{"compound": "alpha-Cr", "system": "As(Cr) center, 1 in 32", "method": "PBEsol", "lattice parameter a [Å]": 2.819, "avg. dopant–NN distance (8 neighbors) [Å]": 2.494, "change in cell volume per atom [%]": 0.471}
{"compound": "orthorhombic Y5Pt2Ag", "space_group": "#69", "system": "Co(Pt) center, 1 in 8", "method": "PBEsol", "lattice parameter a [Å]": 10.95, "cell length b [Å]": 10.85, "cell parameter along the c axis [Å]": 13.07, "avg. dopant–NN distance (9 neighbors) [Å]": 2.869, "change in cell volume per atom [%]": -0.768}
{"compound": "rhombohedral RbNdS2", "space_group": "#166", "method": "PBEsol", "lattice parameter a [Å]": 4.142, "cell parameter along the c axis [Å]": 22.62, "ρ [g/cm^3]": 4.355, "average nearest-neighbor distance ⟨d_NN⟩ [Å]": 2.935, "minimum nearest-neighbour distance [Å]": 2.808, "experiment": "a = 4.189, c = 22.89 Å (Guinier powder diffraction)"}
{"compound": "orthorhombic MgB4", "space_group": "#62", "system": "Be(Mg) center, 1 in 8", "method": "r2SCAN", "lattice parameter a [Å]": 5.506, "cell length b [Å]": 4.379, "cell parameter along the c axis [Å]": 7.272, "avg. dopant–NN distance (5 neighbors) [Å]": 2.265, "change in cell volume per atom [%]": -1.287}
{"compound": "Ruddlesden-Popper Ba2ZrO4", "system": "Gd(Zr) center, 1 in 5", "method": "PBEsol", "lattice parameter a [Å]": 4.225, "cell parameter along the c axis [Å]": 13.24, "avg. dopant–NN distance (6 neighbors) [Å]": 2.198, "change in cell volume per atom [%]": 1.894}
{"compound": "triclinic ScHf5N5", "space_group": "#2", "system": "S(N) center (site 1 of 3), 1 in 15", "method": "r2SCAN", "lattice parameter a [Å]": 4.573, "cell length b [Å]": 5.597, "cell parameter along the c axis [Å]": 6.408, "avg. dopant–NN distance (6 neighbors) [Å]": 2.434, "change in cell volume per atom [%]": 2.844}
{"compound": "triclinic Ga2AlPSb2", "space_group": "#1", "method": "PBEsol", "lattice parameter a [Å]": 4.177, "cell length b [Å]": 8.352, "cell parameter along the c axis [Å]": 9.297}
{"compound": "tetragonal Ca2Ir4InGe3", "space_group": "#115", "system": "As(Ge) center (4-fold site), 16.7% As", "method": "r2SCAN", "lattice parameter a [Å]": 4.218, "cell parameter along the c axis [Å]": 10.52, "avg. dopant–NN distance (4 neighbors) [Å]": 2.579, "change in cell volume per atom [%]": 0.149}
{"compound": "rhombohedral LiCa2AgCl6", "space_group": "#146", "method": "PBEsol", "lattice parameter a [Å]": 6.697, "cell parameter along the c axis [Å]": 18.30}
{"compound": "tetragonal ordered Hf0.4Zr0.6N", "space_group": "#139", "method": "r2SCAN", "lattice parameter a [Å]": 3.226, "cell parameter along the c axis [Å]": 22.81, "ρ [g/cm^3]": 9.803, "average nearest-neighbor distance ⟨d_NN⟩ [Å]": 2.261, "minimum nearest-neighbour distance [Å]": 2.242}
{"compound": "D0c Pt3Al", "system": "Au(Al) center, 1 in 8", "method": "r2SCAN", "lattice parameter a [Å]": 5.527, "cell parameter along the c axis [Å]": 7.785, "avg. dopant–NN distance (12 neighbors) [Å]": 2.819, "change in cell volume per atom [%]": 0.759}
{"compound": "monoclinic MgAg2SiSSe3", "space_group": "#8", "system": "Au(Ag) center, 1 in 8", "method": "r2SCAN", "lattice parameter a [Å]": 8.000, "cell length b [Å]": 8.090, "cell parameter along the c axis [Å]": 7.182, "change in cell volume per atom [%]": -0.104}
{"compound": "cubic NaYCo4O8", "space_group": "#216", "method": "PBEsol", "lattice parameter a [Å]": 8.331}
{"compound": "tetragonal ScHfSb", "space_group": "#129", "system": "Sn(Sb) center, 1 in 8", "method": "r2SCAN", "lattice parameter a [Å]": 4.213, "cell parameter along the c axis [Å]": 7.748, "avg. dopant–NN distance (9 neighbors) [Å]": 3.008, "change in cell volume per atom [%]": 0.371}
{"compound": "tetragonal UOS", "space_group": "#129", "method": "PBEsol", "lattice parameter a [Å]": 3.740, "cell parameter along the c axis [Å]": 6.619, "ρ [g/cm^3]": 10.26, "average nearest-neighbor distance ⟨d_NN⟩ [Å]": 2.486, "minimum nearest-neighbour distance [Å]": 2.301, "experiment": "a = 3.84, c = 6.68 Å (PbFCl type), density = 9.644 g/cm³ (tetragonal)"}
{"compound": "Mg2YPd5", "space_group": "I4/mmm", "system": "Sn substituting for Mg, 1 in 8", "method": "r2SCAN", "lattice parameter a [Å]": 4.195, "cell parameter along the c axis [Å]": 15.07, "avg. dopant–NN distance (12 neighbors) [Å]": 2.821, "change in cell volume per atom [%]": 0.800}
{"compound": "monoclinic Ca2YPt9", "space_group": "#12", "system": "Sr(Ca) center, 1 in 6", "method": "r2SCAN", "lattice parameter a [Å]": 9.277, "cell length b [Å]": 5.356, "cell parameter along the c axis [Å]": 9.413, "avg. dopant–NN distance (16 neighbors) [Å]": 3.253, "change in cell volume per atom [%]": 0.590}
{"compound": "Na2CoSnO4", "space_group": "P2/m", "system": "N substituting for O (3-fold site), 1 in 16", "method": "r2SCAN", "lattice parameter a [Å]": 5.451, "cell length b [Å]": 3.112, "cell parameter along the c axis [Å]": 5.687, "avg. dopant–NN distance (3 neighbors) [Å]": 1.993, "change in cell volume per atom [%]": 0.160}
{"compound": "tetragonal Pt4Cu5", "space_group": "#139", "method": "r2SCAN", "lattice parameter a [Å]": 7.924, "cell parameter along the c axis [Å]": 3.799, "ρ [g/cm^3]": 15.29, "average nearest-neighbor distance ⟨d_NN⟩ [Å]": 2.568, "minimum nearest-neighbour distance [Å]": 2.554}
{"compound": "monoclinic AuAlS2", "space_group": "#13", "method": "r2SCAN", "lattice parameter a [Å]": 6.961, "cell length b [Å]": 3.553, "cell parameter along the c axis [Å]": 6.134, "ρ [g/cm^3]": 6.359, "average nearest-neighbor distance ⟨d_NN⟩ [Å]": 2.346, "angle β between the conventional lattice vectors a and c [°]": 97.31}
{"compound": "monoclinic BaZnIn4", "space_group": "#11", "system": "Eu(Ba) center, 1 in 4", "method": "PBEsol", "lattice parameter a [Å]": 4.622, "cell length b [Å]": 7.456, "cell parameter along the c axis [Å]": 9.170, "avg. dopant–NN distance (15 neighbors) [Å]": 3.559, "change in cell volume per atom [%]": -2.000}
{"compound": "tetragonal KRbCl4F2", "space_group": "#123", "method": "HSE06", "lattice parameter a [Å]": 3.895, "cell parameter along the c axis [Å]": 7.031, "ρ [g/cm^3]": 2.369, "average nearest-neighbor distance ⟨d_NN⟩ [Å]": 2.321, "mean Rb–neighbor distance (4 nearest neighbors) [Å]": 2.754, "mean K–neighbor distance (4 nearest neighbors) [Å]": 2.754}
{"compound": "hexagonal Ti2Co3Si", "space_group": "#194", "system": "Zr(Ti) center, 1 in 12", "method": "r2SCAN", "lattice parameter a [Å]": 4.805, "cell parameter along the c axis [Å]": 7.316, "avg. dopant–NN distance (16 neighbors) [Å]": 2.822, "change in cell volume per atom [%]": 1.161}
{"compound": "tetragonal U2N2Te", "space_group": "#139", "system": "O(N) center, 1 in 10", "method": "PBEsol", "lattice parameter a [Å]": 3.832, "cell parameter along the c axis [Å]": 12.38, "avg. dopant–NN distance (4 neighbors) [Å]": 2.268, "change in cell volume per atom [%]": 0.231}